Computed values

α-cuprous aluminum tetrabromide [P-42c, No. 112] | HSE06 | calculated direct band gap: 4.037 eV [expt.: optical gap = 4.39 eV (powder, diffuse reflectance onset)]